{"compound": "InAl2NP2", "space_group": "I-4m2, No. 119", "method": "DFT-r2SCAN", "a-axis length [Å]": 3.731, "c lattice constant [Å]": 15.32, "density ρ [g/cm^3]": 3.811, "average nearest-neighbour interatomic distance [Å]": 2.205, "shortest P–neighbor distance in the first coordination shell [Å]": 2.320, "distance from P to its farthest first-shell neighbor [Å]": 2.479}
{"compound": "GaBNP", "space_group": "P3m1", "system": "at 2 GPa", "method": "DFT-r2SCAN", "a-axis length [Å]": 3.176, "c lattice constant [Å]": 5.342, "density ρ [g/cm^3]": 4.465, "average nearest-neighbour interatomic distance [Å]": 1.774, "shortest N–neighbor distance in the first coordination shell [Å]": 1.581, "distance from N to its farthest first-shell neighbor [Å]": 1.581}
{"compound": "CsSrCO3F", "space_group": "P-6m2, No. 187", "system": "biaxial ε∥ = -0.75%, (11-20) plane", "method": "DFT-r2SCAN", "a-axis length [Å]": 5.341, "c lattice constant [Å]": 4.907, "density ρ [g/cm^3]": 4.076, "average nearest-neighbour interatomic distance [Å]": 1.870, "shortest C–neighbor distance in the first coordination shell [Å]": 1.287, "distance from C to its farthest first-shell neighbor [Å]": 1.289}
{"compound": "Si3Se4", "space_group": "Pbam, No. 55", "system": "-0.8% axial strain in the [010] direction", "method": "DFT-r2SCAN", "a-axis length [Å]": 7.999, "lattice parameter b [Å]": 10.59, "c lattice constant [Å]": 3.616, "density ρ [g/cm^3]": 4.339, "average nearest-neighbour interatomic distance [Å]": 2.469, "shortest Si–neighbor distance in the first coordination shell [Å]": 2.454}
{"compound": "ZrMoCN", "space_group": "P-6, No. 174", "method": "DFT-r2SCAN", "a-axis length [Å]": 5.345, "c lattice constant [Å]": 5.901, "density ρ [g/cm^3]": 7.275, "average nearest-neighbour interatomic distance [Å]": 2.090}
{"compound": "ordered W0.25Mo0.75S0.25Se1.75", "space_group": "P3m1, No. 156", "method": "r2SCAN+D3(BJ)", "a-axis length [Å]": 3.283, "c lattice constant [Å]": 25.89, "density ρ [g/cm^3]": 7.259, "average nearest-neighbour interatomic distance [Å]": 2.506}
{"compound": "BaPdO3", "space_group": "P63mc", "system": "+1.2% uniaxial strain along [11-20]", "method": "DFT-r2SCAN", "a-axis length [Å]": 5.720, "c lattice constant [Å]": 5.320, "density ρ [g/cm^3]": 6.377, "average nearest-neighbour interatomic distance [Å]": 2.160, "shortest O–neighbor distance in the first coordination shell [Å]": 2.008, "distance from O to its farthest first-shell neighbor [Å]": 2.021}
{"compound": "Ta5Co", "space_group": "Cmmm, No. 65", "method": "DFT-r2SCAN", "a-axis length [Å]": 4.510, "lattice parameter b [Å]": 9.966, "c lattice constant [Å]": 4.495, "density ρ [g/cm^3]": 15.84, "average nearest-neighbour interatomic distance [Å]": 2.754}
{"compound": "RbHO", "space_group": "Cmc21", "method": "DFT-r2SCAN", "a-axis length [Å]": 4.119, "lattice parameter b [Å]": 10.83, "c lattice constant [Å]": 4.220, "density ρ [g/cm^3]": 3.615, "average nearest-neighbour interatomic distance [Å]": 1.585, "observed": "a = 4.111, b = 10.991, c = 4.197 Å (15 K, neutron powder diffraction, on the paper's own axes); RbHO (P21/m): density = 3.203 g/cm³ (284 K)"}
{"compound": "ordered Hg0.8Cd0.2Se0.2Te0.8", "space_group": "R3m, No. 160", "method": "DFT-r2SCAN", "a-axis length [Å]": 4.598, "c lattice constant [Å]": 56.12, "density ρ [g/cm^3]": 7.293, "average nearest-neighbour interatomic distance [Å]": 2.792, "shortest Te–neighbor distance in the first coordination shell [Å]": 2.826, "distance from Te to its farthest first-shell neighbor [Å]": 2.852}
{"compound": "Zr2SSeTe2", "space_group": "P3m1", "system": "at 1.5 GPa", "method": "r2SCAN+D3(BJ)", "a-axis length [Å]": 3.818, "c lattice constant [Å]": 12.50, "density ρ [g/cm^3]": 5.776, "average nearest-neighbour interatomic distance [Å]": 2.705, "shortest Te–neighbor distance in the first coordination shell [Å]": 2.892, "distance from Te to its farthest first-shell neighbor [Å]": 2.902}
{"compound": "TiSe2", "space_group": "R-3m, No. 166", "method": "r2SCAN+rVV10", "a-axis length [Å]": 3.538, "c lattice constant [Å]": 18.85, "density ρ [g/cm^3]": 5.017, "average nearest-neighbour interatomic distance [Å]": 2.550, "observed": "TiSe2 (hexagonal, P-3m1): density = 5.26 g/cm³"}
{"compound": "Si3Ge2Sn", "space_group": "I-4m2, No. 119", "system": "+2.4% axial strain in the [001] direction", "method": "DFT-r2SCAN", "a-axis length [Å]": 3.994, "c lattice constant [Å]": 17.56, "density ρ [g/cm^3]": 4.129, "average nearest-neighbour interatomic distance [Å]": 2.446, "shortest Sn–neighbor distance in the first coordination shell [Å]": 2.603, "distance from Sn to its farthest first-shell neighbor [Å]": 2.603}
{"compound": "ordered In0.2Ga0.8As", "space_group": "I-4m2, No. 119", "method": "DFT-r2SCAN", "a-axis length [Å]": 4.066, "c lattice constant [Å]": 28.84, "density ρ [g/cm^3]": 5.352, "average nearest-neighbour interatomic distance [Å]": 2.478}
{"compound": "ordered Hf0.5Ti0.5Pd2Al", "space_group": "P-6m2, No. 187", "method": "DFT-r2SCAN", "a-axis length [Å]": 4.237, "c lattice constant [Å]": 8.391, "density ρ [g/cm^3]": 8.989, "average nearest-neighbour interatomic distance [Å]": 2.609}
{"compound": "BeGeN2", "space_group": "I-42d", "method": "DFT-HSE06", "a-axis length [Å]": 4.166, "c lattice constant [Å]": 8.417, "density ρ [g/cm^3]": 4.985, "average nearest-neighbour interatomic distance [Å]": 1.790}
{"compound": "BaCa2SeO6", "space_group": "R-3, No. 148", "method": "DFT-r2SCAN", "a-axis length [Å]": 5.980, "c lattice constant [Å]": 13.79, "density ρ [g/cm^3]": 4.578, "average nearest-neighbour interatomic distance [Å]": 2.002, "shortest Se–neighbor distance in the first coordination shell [Å]": 1.818, "distance from Se to its farthest first-shell neighbor [Å]": 1.818}
{"compound": "Ir2ZnGa", "space_group": "I4/mmm, No. 139", "method": "DFT-r2SCAN", "a-axis length [Å]": 4.252, "c lattice constant [Å]": 6.023, "density ρ [g/cm^3]": 15.85, "average nearest-neighbour interatomic distance [Å]": 2.605, "average distance between Ga and its 8 nearest neighbours [Å]": 2.605}
{"compound": "InAg2Bi", "space_group": "Pm, No. 6", "system": "8 GPa", "method": "DFT-PBEsol", "a-axis length [Å]": 3.353, "lattice parameter b [Å]": 4.529, "c lattice constant [Å]": 5.586, "density ρ [g/cm^3]": 11.07, "average nearest-neighbour interatomic distance [Å]": 2.837, "average Ag-site bond length (9 nearest neighbors) [Å]": 2.907}
{"compound": "NbCoNiAl", "space_group": "F-43m", "system": "+1% uniaxial strain along [111]", "method": "DFT-r2SCAN", "a-axis length [Å]": 5.973, "density ρ [g/cm^3]": 7.405, "average nearest-neighbour interatomic distance [Å]": 2.578, "shortest Ni–neighbor distance in the first coordination shell [Å]": 2.576, "distance from Ni to its farthest first-shell neighbor [Å]": 2.616, "mean strain normal to the load axis [%]": -0.237}
{"compound": "KAgF6", "space_group": "R-3m, No. 166", "system": "1.5 GPa", "method": "DFT-r2SCAN", "remark": "doubtful: two programs disagree under PBEsol", "a-axis length [Å]": 7.436, "dilatation ΔV/V [%]": -5.518}
{"compound": "ordered ZnSe0.8Te0.2", "space_group": "Imm2, No. 44", "method": "DFT-PBEsol", "a-axis length [Å]": 4.049, "lattice parameter b [Å]": 20.24, "c lattice constant [Å]": 5.709, "density ρ [g/cm^3]": 5.469, "average nearest-neighbour interatomic distance [Å]": 2.455, "average distance between Se and its 4 nearest neighbours [Å]": 2.450}
{"compound": "3R-NbS2", "method": "r2SCAN+D3(BJ)", "a-axis length [Å]": 3.333, "c lattice constant [Å]": 18.19, "density ρ [g/cm^3]": 4.471, "average nearest-neighbour interatomic distance [Å]": 2.472, "average distance between S and its 3 nearest neighbours [Å]": 2.472, "observed": "a = 3.33, c = 17.81 Å (rhombohedral), density = 4.4 g/cm³ (rhombohedral, 298 K)"}
{"compound": "AgTaCl6", "space_group": "R-3, No. 148", "method": "DFT-HSE06", "a-axis length [Å]": 6.500, "c lattice constant [Å]": 17.61, "density ρ [g/cm^3]": 3.877, "average nearest-neighbour interatomic distance [Å]": 2.410, "shortest Cl–neighbor distance in the first coordination shell [Å]": 2.355, "distance from Cl to its farthest first-shell neighbor [Å]": 2.355}
{"compound": "NaRuF6", "space_group": "R-3, No. 148", "method": "DFT-r2SCAN", "remark": "doubtful: two programs disagree under PBEsol", "a-axis length [Å]": 5.232, "c lattice constant [Å]": 14.72, "observed": "a = 5.31, c = 14.77 Å (powder XRD)"}
{"compound": "Zn3MoO6", "space_group": "R3, No. 146", "method": "DFT-r2SCAN", "a-axis length [Å]": 5.183, "c lattice constant [Å]": 13.90, "density ρ [g/cm^3]": 5.978, "average nearest-neighbour interatomic distance [Å]": 1.895, "shortest Mo–neighbor distance in the first coordination shell [Å]": 1.813, "distance from Mo to its farthest first-shell neighbor [Å]": 1.813}
{"compound": "Ga3AlBP5", "space_group": "R3m, No. 160", "system": "-2.25% axial strain in the [11-20] direction", "method": "DFT-HSE06", "a-axis length [Å]": 3.738, "c lattice constant [Å]": 46.41, "density ρ [g/cm^3]": 3.619, "average nearest-neighbour interatomic distance [Å]": 2.230, "shortest Ga–neighbor distance in the first coordination shell [Å]": 2.307, "distance from Ga to its farthest first-shell neighbor [Å]": 2.358}
{"compound": "rhombohedral LaCuO3", "system": "-1.2% axial strain in the [0001] direction", "method": "DFT-r2SCAN", "a-axis length [Å]": 5.509, "c lattice constant [Å]": 13.02, "density ρ [g/cm^3]": 7.294, "average nearest-neighbour interatomic distance [Å]": 2.051, "shortest Cu–neighbor distance in the first coordination shell [Å]": 1.945, "distance from Cu to its farthest first-shell neighbor [Å]": 1.945, "observed": "unstrained LaCuO3 (trigonal, R-3c): a = 5.499, c = 13.217 Å"}
{"compound": "CuIrGeS4", "space_group": "Imma, No. 74", "method": "DFT-r2SCAN", "a-axis length [Å]": 6.984, "lattice parameter b [Å]": 7.114, "c lattice constant [Å]": 9.803, "density ρ [g/cm^3]": 6.227, "average nearest-neighbour interatomic distance [Å]": 2.319}
{"compound": "In2GaPAs2", "space_group": "I-4m2, No. 119", "method": "DFT-r2SCAN", "a-axis length [Å]": 4.162, "c lattice constant [Å]": 17.74, "density ρ [g/cm^3]": 5.189, "average nearest-neighbour interatomic distance [Å]": 2.520}
{"compound": "2H-WSe2", "space_group": "P63/mmc", "system": "+0.75% biaxial strain in the (0001) plane", "method": "r2SCAN+D3(BJ)", "a-axis length [Å]": 3.324, "c lattice constant [Å]": 13.03, "density ρ [g/cm^3]": 9.102, "average nearest-neighbour interatomic distance [Å]": 2.535, "shortest Se–neighbor distance in the first coordination shell [Å]": 2.535, "distance from Se to its farthest first-shell neighbor [Å]": 2.535, "observed": "unstrained WSe2 (2H, P63/mmc): a = 3.286 Å; unstrained WSe2 (hexagonal, P63/mmc): density = 9.2 g/cm³ (298 K)"}
{"compound": "Al4N2PSb", "space_group": "Pm, No. 6", "method": "DFT-PBEsol", "a-axis length [Å]": 5.809, "lattice parameter b [Å]": 3.522, "c lattice constant [Å]": 6.301, "density ρ [g/cm^3]": 3.720, "average nearest-neighbour interatomic distance [Å]": 2.064, "angle β between the conventional lattice vectors a and c [degrees]": 91.25}